We ran rigid-ion Morse (force field) on the (110) surface plane of zinc oxide [I4cm] (13.5 Å film) and found that its surface energy is 1.01 J/m².

We ran DFT-PBEsol on an Al substitutional on Si in BCr5Si3 [P6_3/mcm] (1 in 12) and found that its substitution energy is 0.90 eV.

When a neutral Hg vacancy in CdHg2S3 [C2] (24-atom cell, from the pure elements) is calculated with r2SCAN+D3(BJ), the defect formation energy is 2.24 eV.

We ran DFT (LDA) on the (010) surface plane of BiFeO6Pb2 [C2/m] (5.7 Å film) (remark: not the ground state) and found that its electron affinity is 4.57 eV.

When a C substitutional on N (site 1 of 2) in N6ScZr5 [C2/m] (1 in 18) is calculated with DFT-r2SCAN, the density of states within about 0.4 eV of the Fermi level is 0.284 states/eV per atom.

We ran MGGAC on Br6CdV2 [C2/m] and found that its largest spin moment on one atom is 2.702 μB.

When HfZr2AlN [Cmcm] is calculated with MS-PBEl, the volume is 17.2 Å³ per atom.

When a neutral Sb-on-Rh antisite defect (site 2 of 3) in Rh4SbSn3Sr2 [P-4m2] (30-atom cell, from the pure elements) is calculated with MACE-MPA-0 (machine-learned potential), the defect formation energy is 1.16 eV.

We ran DFT-PBEsol on Al2ScSi [I-4m2] and found that its elastic Debye temperature is 635.9 K.

When Cu9MgSn2 [R-3m] is calculated with optB88-vdW (remark: doubtful: it includes the strain energy of another functional's geometry), the energy of formation is 0.02 eV per atom.

When BaGaPd2 [R-3m] is calculated with DFT-PBEsol (remark: without LO-TO splitting), the top optical phonon is 202 cm⁻¹.

We ran DFT-r2SCAN on CLa3Sb [Pm-3m] and found that its Poisson's ratio (Hill average) is 0.247, its longitudinal speed of sound in a polycrystal is 4.318 km/s, its transverse speed of sound in a polycrystal is 2.504 km/s and its elastic Debye temperature is 272.6 K.

We ran DFT-r2SCAN on a neutral Cd vacancy (site 3 of 5) in Cd5STe5Zn [P3m1] (36-atom cell) and found that its mean outward shift of the defect site's first shell of neighbours is -0.230 Å and its largest shift of a host atom is 0.277 Å.

When a (001) film of lutetium orthovanadate (about 8 Å thick (on the ordered crystal's own axes)) is calculated with DFT-HSE06, the electron affinity is 4.46 eV.

We ran DFT-HSE06 on a (001) film of Sc3Se (about 8 Å thick, with In for the outermost Sc) and found that its theoretical band gap is 0.00 eV.

When HfSe2 [R-3m] is calculated with HSE06+D3(BJ), the theoretical band gap is 0.74 eV. In experiments on HfSe2 (P-3m1), the band gap is 1.31 eV (20 K, transmittance and thermoreflectance).

We ran DFT-r2SCAN on the (10-10) surface plane of HfMnSb2 [P-3m1] (3.4 Å film) (remark: doubtful: it includes the strain energy of another functional's geometry) and found that its surface energy is 0.96 J/m².

When the (100) surface plane of GaHfPdRu [I-4m2] (8.4 Å film) is calculated with DFT-PBEsol, the work function is 4.24 eV.

When Ag4As3SbSe4 [Pm] is calculated with DFT (LDA) (remark: doubtful: it includes the strain energy of another functional's geometry), the energy of formation is 0.07 eV per atom.

We ran DFT-HSE06 on a neutral Cl-on-Li antisite defect in ordered Rb0.5Li0.5Cl [Cmcm] (48-atom cell) (remark: doubtful) and found that its theoretical widest gap near the Fermi level is 3.231 eV.

When Lu2Pt [Pnma] is calculated with DFT-HSE06, the theoretical band gap is 0.00 eV.

When Au4Ca5Pd [P4/mmm] is calculated with DFT-PBEsol (remark: without LO-TO splitting), the top optical phonon is 231 cm⁻¹.

When the (111) surface plane of Cu3Au-type Ni3Sn (8.5 Å film) is calculated with DFT-PBEsol, the surface energy is 1.65 J/m².

We ran DFT-PBEsol on a neutral P vacancy in RbPS3 [Immm] (40-atom cell, from the pure elements) and found that its defect formation energy is 1.97 eV.